compound & symmetry & case & experimental value & functional & result \\
\hline
ordered Ge$_{0.8}$Si$_{0.2}$ & Imma & -0.75% isotropic strain within the (010) plane & - & GGA-PBEsol & unit-cell edge length a 3.953 Å; b lattice parameter 4.002 Å; c-axis lattice parameter 27.93 Å; D$_{calc}$ 4.789 g cm⁻³; mean NN distance 2.421 Å; shortest Ge nearest-neighbour distance 2.416 Å \\
MgZn$_2$O$_3$ & Cm & +3.6% isotropic strain within the (100) plane & - & r²SCAN & unit-cell edge length a 11.40 Å; b lattice parameter 3.374 Å; c-axis lattice parameter 7.918 Å; D$_{calc}$ 4.602 g cm⁻³; mean NN distance 1.990 Å; shortest Zn nearest-neighbour distance 1.988 Å \\
Hf$_3$Nb$_3$Al$_2$C$_4$ & P-3m1 & uniaxial strain ε = +0.75% along [0001] & - & GGA-PBE & unit-cell edge length a 3.209 Å; c-axis lattice parameter 19.52 Å; D$_{calc}$ 8.740 g cm⁻³; mean NN distance 2.339 Å; shortest Nb nearest-neighbour distance 2.188 Å; maximum distance from Nb to its first-shell neighbors 2.274 Å \\
strontium titanate & Amm2 & uniaxial strain ε = -3% along [001] & unstrained SrTiO3 (cubic perovskite, Pm-3m): density = 5.116 g/cm³ (X-ray density) & GGA-PBE & unit-cell edge length a 3.964 Å; b lattice parameter 5.609 Å; c-axis lattice parameter 5.444 Å; D$_{calc}$ 5.035 g cm⁻³; mean NN distance 2.088 Å; shortest Sr nearest-neighbour distance 2.691 Å \\
Mg3B2O6 & Pnnm & -0.75% biaxial strain in the (010) plane & Mg3B2O6 (Pnnm): a = 4.497, b = 5.398, c = 8.416 Å (diffraction, on the paper's own axes); unstrained Mg3B2O6 (kotoite, Pnnm): density = 3.099 g/cm³ (calculated from X-ray cell) & GGA-PBEsol & unit-cell edge length a 4.469 Å; b lattice parameter 5.402 Å; c-axis lattice parameter 8.362 Å; D$_{calc}$ 3.134 g cm⁻³; mean NN distance 1.568 Å; shortest Mg nearest-neighbour distance 2.033 Å \\
β-manganese pyrovanadate & - & uniaxial strain ε = +3% along [100] & Mn2V2O7 (beta, monoclinic, C2/m): a = 6.713, b = 8.725, c = 4.969 Å (diffraction, on the paper's own axes); unstrained Mn2V2O7 (thortveitite type, C2/m): density = 3.79 g/cm³ (pycnometry) & r²SCAN & unit-cell edge length a 6.581 Å; b lattice parameter 8.645 Å; c-axis lattice parameter 4.977 Å; D$_{calc}$ 3.894 g cm⁻³; mean NN distance 1.790 Å; shortest Mn nearest-neighbour distance 2.068 Å \\
hafnium trichloride & P-31m & - & - & rev-vdW-DF2 & unit-cell edge length a 5.995 Å; c-axis lattice parameter 5.985 Å; D$_{calc}$ 5.079 g cm⁻³; mean NN distance 2.509 Å; minimum distance from Hf to any other atom 2.509 Å \\
FeB-type TiSi & Pnma & - & a = 6.55, b = 3.64, c = 4.99 Å (published cell of synthetic TiSi, on the paper's own axes), density = 4.21 g/cm³ (X-ray) & GGA-PBEsol & unit-cell edge length a 6.452 Å; b lattice parameter 3.623 Å; c-axis lattice parameter 4.964 Å; D$_{calc}$ 4.348 g cm⁻³; mean NN distance 2.468 Å; shortest Ti nearest-neighbour distance 2.545 Å \\
Li2BiSbS4 & Pmma & at 1.5 GPa & - & GGA-PBE & unit-cell edge length a 5.540 Å; b lattice parameter 5.344 Å; c-axis lattice parameter 11.11 Å; D$_{calc}$ 4.775 g cm⁻³; mean NN distance 2.672 Å; shortest Bi nearest-neighbour distance 2.672 Å \\
Zr$_4$Mo$_5$Fe$_3$ & C2/m & uniaxial strain ε = -1% along [010] & - & GGA-PBE & unit-cell edge length a 9.205 Å; b lattice parameter 5.166 Å; c-axis lattice parameter 9.039 Å; D$_{calc}$ 8.321 g cm⁻³; mean NN distance 2.724 Å; shortest Fe nearest-neighbour distance 2.552 Å \\
smithsonite (zinc carbonate) & - & under 5 GPa pressure & ZnCO3 (R-3c) at ambient pressure: density = 4.42 g/cm³; ZnCO3 (smithsonite, R-3c) at ambient pressure: a = 4.66, c = 15.02 Å & GGA-PBEsol & unit-cell edge length a 4.631 Å; c-axis lattice parameter 14.56 Å; D$_{calc}$ 4.620 g cm⁻³; mean NN distance 1.447 Å; shortest Zn nearest-neighbour distance 2.076 Å; maximum distance from Zn to its first-shell neighbors 2.076 Å \\
Cu$_2$CdSnO$_4$ & P-3m1 & -0.75% isotropic strain within the (0001) plane & - & GGA-PBEsol & unit-cell edge length a 3.386 Å; c-axis lattice parameter 11.55 Å; D$_{calc}$ 6.112 g cm⁻³; mean NN distance 1.899 Å; shortest O nearest-neighbour distance 1.753 Å; maximum distance from O to its first-shell neighbors 1.855 Å \\
ordered Ga$_{0.2}$Al$_{0.8}$As & Cm & - & - & r²SCAN & unit-cell edge length a 13.31 Å; b lattice parameter 4.017 Å; c-axis lattice parameter 9.829 Å; D$_{calc}$ 4.011 g cm⁻³; mean NN distance 2.457 Å; lattice angle β of the conventional cell 119.5 degrees \\
Zn$_3$SSe$_2$ & P3m1 & - & - & GGA-PBEsol & unit-cell edge length a 3.915 Å; c-axis lattice parameter 9.598 Å; D$_{calc}$ 5.034 g cm⁻³; mean NN distance 2.375 Å \\
Y$_2$In$_3$AlN$_6$ & Pmm2 & under 4 GPa pressure & - & GGA-PBEsol & unit-cell edge length a 3.256 Å; b lattice parameter 4.653 Å; c-axis lattice parameter 9.759 Å; D$_{calc}$ 7.112 g cm⁻³; mean NN distance 2.255 Å \\
LiBiI4 & Imma & -0.5% biaxial strain in the (001) plane & - & r²SCAN & unit-cell edge length a 8.588 Å; b lattice parameter 8.802 Å; c-axis lattice parameter 12.38 Å; D$_{calc}$ 5.137 g cm⁻³; mean NN distance 3.040 Å; shortest Bi nearest-neighbour distance 3.065 Å \\
TiMoN$_2$ & P3m1 & - & - & GGA-PBE & unit-cell edge length a 2.889 Å; c-axis lattice parameter 22.02 Å; D$_{calc}$ 7.172 g cm⁻³; mean NN distance 2.152 Å; shortest Mo nearest-neighbour distance 2.183 Å; maximum distance from Mo to its first-shell neighbors 2.202 Å \\
Tl$_2$TaNbS$_5$O & Pmmm & - & - & GGA-PBEsol & unit-cell edge length a 4.429 Å; b lattice parameter 4.838 Å; c-axis lattice parameter 9.696 Å; D$_{calc}$ 6.864 g cm⁻³; mean NN distance 2.479 Å; shortest O nearest-neighbour distance 2.215 Å \\
ordered Sn$_{0.625}$Ge$_{0.375}$O & Cm & under 1.5 GPa pressure & - & rev-vdW-DF2 & unit-cell edge length a 4.861 Å; b lattice parameter 4.604 Å; c-axis lattice parameter 22.86 Å; D$_{calc}$ 6.098 g cm⁻³; mean NN distance 2.066 Å; shortest O nearest-neighbour distance 1.933 Å \\
CsMnP & P4/nmm & alternating spin-up and spin-down (001) planes & CsMnP (P4/nmm): a = 4.28 Å (powder, 5 K, neutron diffraction) & GGA-PBEsol & unit-cell edge length a 3.807 Å; c-axis lattice parameter 12.12 Å; D$_{calc}$ 4.136 g cm⁻³; mean NN distance 2.645 Å \\
NbTi$_2$Mo$_3$N$_6$ & P3m1 & under 5 GPa pressure & - & GGA-PBE & unit-cell edge length a 2.983 Å; c-axis lattice parameter 15.41 Å; D$_{calc}$ 7.838 g cm⁻³; mean NN distance 2.126 Å; shortest Ti nearest-neighbour distance 2.066 Å; maximum distance from Ti to its first-shell neighbors 2.111 Å \\
hübnerite (manganese tungstate) & - & spin polarization neglected & MnWO4 (P2/c): a = 4.83, b = 5.76, c = 4.998 Å (300 K, neutron powder diffraction, on the paper's own axes); MnWO4 (monoclinic, P2/c): density = 7.2 g/cm³ (298 K) & GGA-PBEsol & unit-cell edge length a 4.506 Å; b lattice parameter 5.481 Å; c-axis lattice parameter 4.746 Å; D$_{calc}$ 8.578 g cm⁻³; mean NN distance 1.902 Å \\
bismuth monotelluride & P-3m1 & -1% isotropic strain within the (0001) plane & unstrained BiTe (P-3m1): a = 6.47 Å (298 K); unstrained BiTe (tsumoite, P-3m1): density = 8.23 g/cm³ & PBE+D3(BJ) & unit-cell edge length a 4.374 Å; c-axis lattice parameter 24.03 Å; D$_{calc}$ 8.421 g cm⁻³; mean NN distance 3.090 Å; shortest Te nearest-neighbour distance 3.062 Å; maximum distance from Te to its first-shell neighbors 3.488 Å \\
Cd2STe & R3m & - & - & GGA-PBEsol & unit-cell edge length a 4.357 Å; c-axis lattice parameter 42.85 Å; D$_{calc}$ 5.439 g cm⁻³; mean NN distance 2.623 Å; shortest Te nearest-neighbour distance 2.759 Å; maximum distance from Te to its first-shell neighbors 2.816 Å \\